Hf2TaC2N (P-3m1) by DFT-PBE => near-Fermi-level density of states (DOS, window half-width ≈ 0.2 eV) 0.245 states/eV per atom
CsCl-type RuGa, under 1.5 GPa by DFT-PBE => near-Fermi-level density of states (DOS, window half-width ≈ 0.2 eV) 0.950 states/eV per atom, mean Fermi velocity ⟨v_F⟩ 4.578 10⁵ m/s
TiMoSi (I41md) by DFT (r2SCAN) (remark: doubtful) => near-Fermi-level density of states (DOS, window half-width ≈ 0.2 eV) 0.578 states/eV per atom
B2 TiRu (Pm-3m), under 9 GPa by DFT-PBE => near-Fermi-level density of states (DOS, window half-width ≈ 0.2 eV) 0.268 states/eV per atom, mean Fermi velocity ⟨v_F⟩ 6.656 10⁵ m/s
face-centered cubic elemental lithium by DFT (r2SCAN) => near-Fermi-level density of states (DOS, window half-width ≈ 0.2 eV) 0.458 states/eV per atom, mean Fermi velocity ⟨v_F⟩ 8.783 10⁵ m/s, directionally averaged bare plasma frequency 6.896 eV, direction-averaged ρλ 9.601 10⁻¹⁶ Ω m² [observed: Li (Im-3m): plasma energy 6.4 eV (Drude fit to optical data)]
ordered W0.75Mo0.25 (P4/mmm) by DFT-PBE => near-Fermi-level density of states (DOS, window half-width ≈ 0.2 eV) 0.522 states/eV per atom
WP (P-6m2) by LDA (VWN) => near-Fermi-level density of states (DOS, window half-width ≈ 0.2 eV) 0.379 states/eV per atom, mean Fermi velocity ⟨v_F⟩ 6.848 10⁵ m/s
TiWTaC (P-6m2) by WC => near-Fermi-level density of states (DOS, window half-width ≈ 0.2 eV) 0.798 states/eV per atom
C54-titanium disilicide, -2% (001) biaxial strain by DFT-PBEsol => near-Fermi-level density of states (DOS, window half-width ≈ 0.2 eV) 0.362 states/eV per atom, directionally averaged bare plasma frequency 5.224 eV, direction-averaged ρλ 11.83 10⁻¹⁶ Ω m², strain energy per atom 13.21 meV per atom, avg. in-plane stress (+ = tension) -7.968 GPa [observed: unstrained TiSi2 (Fddd): plasma energy 4.2 eV (optical)]
LiNi2Sn (Fm-3m), constrained to the MgNi2Sn lattice by DFT (r2SCAN) => near-Fermi-level density of states (DOS, window half-width ≈ 0.2 eV) 0.677 states/eV per atom, mean Fermi velocity ⟨v_F⟩ 4.686 10⁵ m/s, spin polarization P close to the Fermi level -26.62 %, largest atomic spin magnetic moment 0.185 μ_B
fcc elemental rhodium by LDA (VWN) => near-Fermi-level density of states (DOS, window half-width ≈ 0.2 eV) 1.267 states/eV per atom, mean Fermi velocity ⟨v_F⟩ 6.234 10⁵ m/s
B2 VRu (Pm-3m), +1.8% shear strain between [001] and [110] by DFT (r2SCAN) => near-Fermi-level density of states (DOS, window half-width ≈ 0.2 eV) 1.490 states/eV per atom, mean Fermi velocity ⟨v_F⟩ 3.225 10⁵ m/s, directionally averaged bare plasma frequency 5.985 eV, direction-averaged ρλ 5.150 10⁻¹⁶ Ω m², strain energy per atom 1.594 meV per atom, shear stress 2.019 GPa
Heusler ScPd2In (Fm-3m) by DFT (r2SCAN) => near-Fermi-level density of states (DOS, window half-width ≈ 0.2 eV) 0.465 states/eV per atom, mean Fermi velocity ⟨v_F⟩ 6.856 10⁵ m/s
Hf2InC (P63/mmc), on the lattice of Ti2InC by DFT (LDA) => near-Fermi-level density of states (DOS, window half-width ≈ 0.2 eV) 0.257 states/eV per atom
ordered AlSb0.5P0.5 (R-3m) by RPBE => near-Fermi-level density of states (DOS, window half-width ≈ 0.2 eV) 0.384 states/eV per atom, mean Fermi velocity ⟨v_F⟩ 8.538 10⁵ m/s, directionally averaged bare plasma frequency 6.513 eV, intraband plasma frequency ω_p (E ∥ ab) 6.811 eV, Drude plasma energy ħω_p along the c axis 5.871 eV, direction-averaged ρλ 11.27 10⁻¹⁶ Ω m²
NiAl (R-3m), on the lattice of AgAl by DFT-PBEsol => near-Fermi-level density of states (DOS, window half-width ≈ 0.2 eV) 0.895 states/eV per atom
gold (Fm-3m), -1% (001) biaxial strain by PW91 => near-Fermi-level density of states (DOS, window half-width ≈ 0.2 eV) 0.291 states/eV per atom, mean Fermi velocity ⟨v_F⟩ 13.33 10⁵ m/s, directionally averaged bare plasma frequency 8.747 eV, intraband plasma frequency ω_p (E ∥ ab) 8.746 eV, Drude plasma energy ħω_p along the c axis 8.747 eV, direction-averaged ρλ 8.686 10⁻¹⁶ Ω m² [observed: unstrained Au (Fm-3m): plasma energy 9 eV, plasma energy 8.83 eV (optical constants), plasma energy 8.45 eV (Drude fit to optical data)]
D022 tantalum trialuminide by DFT-PBEsol => near-Fermi-level density of states (DOS, window half-width ≈ 0.2 eV) 0.157 states/eV per atom, mean Fermi velocity ⟨v_F⟩ 3.499 10⁵ m/s, directionally averaged bare plasma frequency 1.980 eV, intraband plasma frequency ω_p (E ∥ ab) 1.931 eV, Drude plasma energy ħω_p along the c axis 2.073 eV, direction-averaged ρλ 50.06 10⁻¹⁶ Ω m²
calcium digermanide (I4/mmm) by DFT-PBE => near-Fermi-level density of states (DOS, window half-width ≈ 0.2 eV) 0.506 states/eV per atom, mean Fermi velocity ⟨v_F⟩ 5.620 10⁵ m/s
VNbCN (R3m), constrained to the TiNbCN lattice by DFT (LDA) => near-Fermi-level density of states (DOS, window half-width ≈ 0.2 eV) 0.440 states/eV per atom, mean Fermi velocity ⟨v_F⟩ 4.479 10⁵ m/s
Ta2TiC3 (Immm) by DFT (LDA) => near-Fermi-level density of states (DOS, window half-width ≈ 0.2 eV) 0.297 states/eV per atom
TaWN (P3m1), constrained to the TaWC lattice by DFT (r2SCAN) => near-Fermi-level density of states (DOS, window half-width ≈ 0.2 eV) 0.590 states/eV per atom, mean Fermi velocity ⟨v_F⟩ 6.163 10⁵ m/s, directionally averaged bare plasma frequency 7.158 eV, intraband plasma frequency ω_p (E ∥ ab) 6.766 eV, Drude plasma energy ħω_p along the c axis 7.884 eV, direction-averaged ρλ 6.532 10⁻¹⁶ Ω m²
HfTaCN (P3m1) by DFT (r2SCAN) => near-Fermi-level density of states (DOS, window half-width ≈ 0.2 eV) 0.179 states/eV per atom, mean Fermi velocity ⟨v_F⟩ 4.929 10⁵ m/s
ruthenium diselenide (P42/mnm) by r2SCAN+D3(BJ) => near-Fermi-level density of states (DOS, window half-width ≈ 0.2 eV) 0.438 states/eV per atom